Formula  Space group  Functional  Calculated band gap [eV]  experiment
Cs2AgBiI6  Fm-3m  hybrid DFT (HSE06)  1.38  -
Cs3NaCr2Br9  P-3m1  hybrid DFT (HSE06)  0.40  -
gallium antimonide (GaSb)  P4_2/mnm, tetragonal  hybrid DFT (HSE06)  0.72  GaSb (zincblende, F-43m): band gap 0.81 eV (4 K)
C14H17N5O  P-1, triclinic  hybrid DFT (HSE06)  3.13  -
Rb2K3TeO6  C2/m, monoclinic  hybrid DFT (HSE06)  0.68  -
InGeO3  P-31m, trigonal  GW (G₀W₀@r²SCAN)  3.52  -
Sr5Au2Ge2  Cmce  hybrid DFT (HSE06)  0.00  -
Tl2YbP4O12  I-4, tetragonal  hybrid DFT (HSE06)  1.65  -
La-Ni-Ga compound La4NiGa12  Im-3m, cubic  DFT (r2SCAN)  0.00  -
manganese tin bromide Mn3SnBr8  R-3m, rhombohedral  hybrid DFT (HSE06)  3.43  -
potassium manganese oxide K3Mn2O8  C2/m, monoclinic  hybrid DFT (HSE06)  0.18  -
ordered BaSe0.5S0.5  I4_1/amd, tetragonal  hybrid DFT (HSE06)  2.92  -
Na2BaNp2O7  I4/mmm  hybrid DFT (HSE06)  2.47  -
Ca2Rh3AlSi4  P-4m2  hybrid DFT (HSE06)  0.00  -
Zn2Mn(PO4)2  P2_1/c, monoclinic  hybrid DFT (HSE06)  4.43  -
Ba-Ag-Au compound BaAgAu3  Cmcm, orthorhombic  hybrid DFT (HSE06)  0.00  -